compound  symmetry  system  functional  volume [Å³ per atom]  expt.
ordered AlAs0.5Sb0.5  #160  -  DFT (PBEsol)  25.9  -
Zn2EuCSe  #156  -  DFT (PBE)  18.3  -
MgFeCo4O8  I-4m2  -  PBE+U  9.8  -
vacancy-ordered double perovskite SnCs2Cl6  #225  -  DFT (PBEsol)  30.6  volume 30.77 Å³/atom (diffraction)
GaGeSbTe4  #119  -  DFT (PBEsol)  28.5  -
cubic Sn2K2O3  -  -0.8% biaxial strain in the (111) plane  DFT (PBEsol)  20.3  unstrained Sn2K2O3 (R-3m): volume 21.28 Å³/atom (diffraction)
ordered In0.8Al0.2Sb  #44  at 1.5 GPa  PBEsol+D3(BJ)  31.9  -
ordered In0.5Al0.5N  #156  at 1.5 GPa  PET-OMat-S (machine-learned potential)  13.1  -
trigonal Te  P3121  -  DFT (PBEsol)  32.0  volume 33.99 Å³/atom (diffraction)
Hf4CN2  #139  -  DFT (PBE)  13.6  -
Zn2CdSe3  #156  -  PET-OMAD-S (machine-learned potential)  24.2  -
GaW4Se8  #216  -  SevenNet-l3i5 (machine-learned potential)  20.9  -
CuAu-ordered In0.5Ga0.5Sb  -  -  PET-MAD-S 1.6 (machine-learned potential)  31.9  -
ordered PdNiGe0.5Si1.5  #6  -  PET-OMat-S (machine-learned potential)  14.0  -
hexagonal diamond (C)  -  at 4 GPa  LCBOP (force field)  5.6  C (P63/mmc) at ambient pressure: volume 5.66 Å³/atom (diffraction)
ordered HfS0.25Se1.75  #156  -1% biaxial strain in the (0001) plane  optB88-vdW  24.8  -